Calculated properties

monoclinic GeSi<sub>2</sub> in C2/m, +1.5% axial strain in the [100] direction; LDA; harmonic mean of the directional hole effective masses: 0.201 mₑ
trigonal HfZr<sub>3</sub>Ti<sub>2</sub>N<sub>6</sub> in P-3m1, +3% axial strain in the [11-20] direction; PBEsol; a-axis lattice constant: 3.150 Å; c-axis lattice parameter: 15.19 Å; ρ<sub>calc</sub>: 7.902 g/cm3; average nearest-neighbour interatomic distance: 2.185 Å; minimum first-shell distance around N: 2.137 Å; maximum distance from N to its first-shell neighbors: 2.298 Å
tetragonal HfZrO<sub>4</sub> (HZO) in I-4m2; PBEsol; ρ<sub>calc</sub>: 6.602 g/cm3; average nearest-neighbour interatomic distance: 2.057 Å; a-axis lattice constant: 3.986 Å; c-axis lattice parameter: 10.56 Å; avg. NN distance at the Zr site (6 neighbors): 2.092 Å
trigonal SnHf<sub>3</sub>O<sub>8</sub> in P3m1, (10-10) in-plane biaxial strain of -1%; PBEsol; harmonic mean of the directional hole effective masses: 1.742 mₑ; total energy per atom referenced to zero strain: 1.409 meV/atom; mean in-plane stress (negative in compression): -0.694 GPa
monoclinic LiH<sub>4</sub>BiO<sub>4</sub> in P2/m; PBE+D3(BJ); avg. NN distance at the Li site (2 neighbors): 2.112 Å
Al4P2AsSb in Cm; PBEsol; mean atomic volume: 23.0 Å^3/atom
GaLu3O6 in Cm; PBE; ρ<sub>calc</sub>: 8.314 g/cm3; average nearest-neighbour interatomic distance: 2.045 Å; a-axis lattice constant: 11.91 Å; length of lattice vector b: 3.331 Å; c-axis lattice parameter: 7.265 Å; conventional-cell β: 106.8 deg
TlAlO2 in Fd-3m; PET-MAD-S 1.6 (machine-learned potential); mean atomic volume: 16.0 Å^3/atom [expt.: TlAlO2 (R-3m): volume 14.90 Å³/atom (diffraction)]
double perovskite Cs2AgInF6 in Fm-3m; GW (G₀W₀@PBEsol); computed direct gap E<sub>g</sub>,dir: 4.691 eV
2H-tungsten diselenide, -0.8% axial strain in the [1-100] direction; PBE+D3(BJ) (remark: without LO-TO splitting); highest phonon wavenumber at q = 0 (without LO–TO splitting): 308 cm-1 [expt.: unstrained WSe2 (P63/mmc): highest zone-centre phonon 310 cm⁻¹ (resonant Raman scattering)]
InGaAlN3 in Cc; PBE (remark: doubtful: it includes the strain energy of another functional's geometry); energy measured from that of the Cm ordering with an unlike-pair fraction of 71%: -1.050 meV/atom
tetragonal PbGeO<sub>2</sub> in P4/nmm; vdW-DF-cx; average electron effective mass: 0.29 mₑ